Calculated properties

At the rVV10 level, trigonal TeAsI (P3m1, no. 156) (remark: doubtful) shows a lattice thermal conductivity along the c axis at 300 K of 0.989 W/(m K).
At the r2SCAN level, hexagonal magnesium nitride (Mg3N2) (P63/mmc, no. 194) (+2% (0001) biaxial strain) (remark: doubtful) shows a lattice thermal conductivity along the c axis at 300 K of 12.40 W/(m K).
According to r²SCAN+rVV10, 3R-tungsten disulfide (R3m, no. 160) (remark: doubtful) has a lattice thermal conductivity along the c axis at 300 K of 2.712 W/(m K). Measurements on WS2 (P63/mmc) find a thermal conductivity of 1.7 W/(m K) (along c, 295 K).
According to PBEsol, trigonal Al5InSb6 (P3m1, no. 156) (remark: doubtful) has a lattice thermal conductivity along the c axis at 300 K of 8.586 W/(m K).
At the rev-vdW-DF2 level, BN (P-6m2) (at 4.5 GPa) (remark: doubtful) shows a lattice thermal conductivity along the c axis at 300 K of 18.48 W/(m K). Experimentally, BN (P63/mmc) at ambient pressure has a thermal conductivity of 4.8 W/(m K) (along c, 295 K, time-domain thermoreflectance).
At the r2SCAN level, rhombohedral Al3InSc4N8 (R3m, no. 160) (remark: doubtful) shows a lattice thermal conductivity along the c axis at 300 K of 7.926 W/(m K).
At the r2SCAN level, trigonal Al6P4AsSb (P3m1, no. 156) (remark: doubtful) shows a lattice thermal conductivity along the c axis at 300 K of 11.76 W/(m K).
According to PBEsol, tetragonal Al2SSe2 (I41md, no. 109) (remark: doubtful) has a lattice thermal conductivity along the c axis at 300 K of 2.660 W/(m K).
According to r2SCAN, tetragonal Al2CdGeN4 (I-42m, no. 121) (remark: doubtful: two programs disagree under PBEsol) has a lattice thermal conductivity along the c axis at 300 K of 49.16 W/(m K).
According to PBEsol, Ga5P3AsSb (R3m) (remark: doubtful) has a lattice thermal conductivity along the c axis at 300 K of 10.10 W/(m K).
According to r2SCAN, tetragonal Al2GaN3 (P4/nmm, no. 129) (+2.4% (110) biaxial strain) (remark: doubtful: two programs disagree under PBEsol) has a lattice thermal conductivity along the c axis at 300 K of 8.884 W/(m K).
According to r2SCAN, rhombohedral Ga3B4P7 (R3m, no. 160) (remark: doubtful) has a lattice thermal conductivity along the c axis at 300 K of 28.98 W/(m K).
According to PBEsol, trigonal AlGa2InSb4 (P3m1, no. 156) (remark: doubtful) has a lattice thermal conductivity along the c axis at 300 K of 8.898 W/(m K).
According to r2SCAN, CdZn2S3 (P63mc) (remark: doubtful) has a lattice thermal conductivity along the c axis at 300 K of 8.556 W/(m K).
According to r2SCAN, rhombohedral PbGe2Si7 (R3m, no. 160) (remark: doubtful; metallic, and in good metals electrons carry most of the heat; the lattice part leaves out scattering by electrons, so may be too high) has a lattice thermal conductivity along the c axis at 300 K of 5.821 W/(m K).
At the PBEsol level, tetragonal BaKSeCl (P4/mmm, no. 123) (remark: doubtful: two programs disagree under PBEsol) shows a lattice thermal conductivity along the c axis at 300 K of 2.724 W/(m K).
According to PBEsol, trigonal ordered Ge0.25Si0.75 (P3m1, no. 156) (remark: doubtful: two programs disagree under PBEsol) has a lattice thermal conductivity along the c axis at 300 K of 47.65 W/(m K). When Ge0.25Si0.75 (alloy, amorphous) is measured, the thermal conductivity is 0.76 W/(m K) (298 K, cross-plane, sputtered film).
According to PBEsol, trigonal Zn3S2Se (P31m, no. 157) (remark: doubtful) has a lattice thermal conductivity along the c axis at 300 K of 16.72 W/(m K).
According to PBEsol, tetragonal In2CuAsTe2 (I-4m2, no. 119) (remark: doubtful) has a lattice thermal conductivity along the c axis at 300 K of 7.068 W/(m K).
At the r2SCAN level, trigonal CdMg2O3 (P-3m1, no. 164) (remark: doubtful) shows a lattice thermal conductivity along the c axis at 300 K of 8.186 W/(m K).
According to PBEsol, rhombohedral Al7P3As2Sb2 (R3m, no. 160) (remark: doubtful) has a lattice thermal conductivity along the c axis at 300 K of 10.94 W/(m K).
At the r2SCAN level, La2CF2 (P-3m1) (remark: doubtful) shows a lattice thermal conductivity along the c axis at 300 K of 2.252 W/(m K).
According to PBEsol, tetragonal HgCuAgSiS4 (I-4, no. 82) (remark: doubtful) has a lattice thermal conductivity along the c axis at 300 K of 0.796 W/(m K).